Computed values

Crystal & Symmetry & Case & Method & Mean atomic volume [Å3/atom] & observed \\
\hline
ZrSi3O8 & Cmmm, #65 & - & MACE-MPA-0 (machine-learned potential) & 9.2 & - \\
Ga5Al5C6N2 & P3m1 & - & PET-OMat-S (machine-learned potential) & 12.0 & - \\
ordered W0.75Mo0.25Si2 & C2/m, #12 & - & PBE & 13.6 & - \\
NaBiTe2 & Fdd2, #43 & - & r²SCAN & 33.6 & - \\
Ga2AlBi3 & P63mc, #186 & - & PBE+D3(BJ) & 32.6 & - \\
Ge3HfTi2O9 & P4/mmm, #123 & - & PBE & 12.5 & - \\
18H-SiC & - & (11-20) biaxial strain, ε = +2% & Tersoff (force field) & 10.4 & unstrained SiC (R3m): volume 10.36 Å³/atom (diffraction) \\
WMoSSe3 & P3m1, #156 & (0001) biaxial strain, ε = +3% & GFN1-xTB (tight binding) & 19.7 & - \\
ScPb2TaO6 & Amm2, #38 & (001) biaxial strain, ε = +1% & PBE & 14.4 & - \\
ordered Ge2.5Si0.5N4 & R-3m, #166 & (0001) biaxial strain, ε = +1.5% & PET-OMat-S+D3(BJ) (machine-learned potential) & 10.0 & - \\
HfSnSi2O8 & I-4m2 & - & PBE & 11.0 & - \\
Zr2NbO6 & P-3m1, #164 & - & MACE-MPA-0 (machine-learned potential) & 11.1 & - \\
InGa2AlO6 & Cm, #8 & under an applied pressure of 3 GPa & PBE & 11.3 & - \\
La4InSnSi4 & P4/m, #83 & under an applied pressure of 4.5 GPa & PET-OMAD-S (machine-learned potential) & 22.7 & - \\
ScYBiAlO6 & R3, #146 & - & PBE & 12.7 & - \\
TaNb5Mo6Al4 & C2, #5 & (001) biaxial strain, ε = -1.2% & PBE & 16.1 & - \\
Mg2PbSi & P63/mmc, #194 & - & revPBE & 26.2 & - \\
BaCaTi2O6 & P4/mmm & - & PBE & 12.4 & - \\
KMnSe2 & C2/c & - & PBEsol & 26.5 & - \\
B2 AlIr & - & - & SCAN & 13.0 & - \\
Cd2ZnTe3 & Cmc21 & - & PBE & 34.4 & - \\
LaNaOS & P4/nmm, #129 & - & PBE+D3(BJ) & 19.5 & - \\
BiSbS3 & Cm & - & PBE+D3(BJ) & 24.3 & - \\
Mg2Cd2Zn3O7 & R3m & +2.4% biaxial strain in the (0001) plane & SevenNet-0 (machine-learned potential) & 14.0 & - \\